Formula & Symmetry & System & Functional & Remark & Calculated Eg^dir [eV] & measured \\
\hline
NaAg2PS4 & I-42m & under uniaxial strain of -3.6% in the [001] direction, other dimensions fixed & LDA & - & 2.002 & - \\
ordered W0.5Mo0.5S0.5Te1.5 & Pmc2_1 & (001)-plane biaxial strain: +3%, cell clamped out of plane & HSE06@PBE & doubtful: the step to a band edge, which was taken from another method's bands, may not hold here & 1.218 & - \\
AgTaO3 (silver tantalate) & Pm-3m & - & PBEsol & - & 2.147 & - \\
orthorhombic silicon disulfide & - & - & PBE0 & - & 4.746 & - \\
ordered Ca0.5Sr0.5TiO3 & Pmm2 & keeping the CaSrHf2O6 lattice & PBE & - & 2.244 & - \\
Sc2PbHfO6 & R-3 & at a pressure of 3 GPa & optB86b-vdW & - & 3.318 & - \\
HfO2 (hafnium oxide) & P4_2/mnm & keeping the TiO2 lattice & HSE06 & - & 5.779 & unstrained HfO2 (monoclinic, P21/c): smallest direct gap 5.61 eV (powder, 300 K, diffuse reflectance) \\
Li2Ge2O5 (lithium digermanate) & Ccc2 & keeping the Li2Si2O5 lattice & PBEsol & - & 3.715 & - \\
ordered MgGe0.5Si0.5N2 & Pc & under uniaxial strain of +2% in the [100] direction, other dimensions fixed & PBEsol+D3(BJ) & - & 3.631 & - \\
ordered In0.5Al0.5As0.5Sb0.5 & P3m1 & - & HSEsol & - & 0.650 & - \\
LiI (lithium iodide) & P6_3mc & (0001)-plane biaxial strain: +2.4% & GW (G0W0@PBE) & - & 6.269 & LiI (P63mc): optical gap 6.12 eV (film, exciton spectrum) \\
MgCdSn2O6 & R3 & +3% uniaxial strain along [0001] & r2SCAN & - & 2.478 & - \\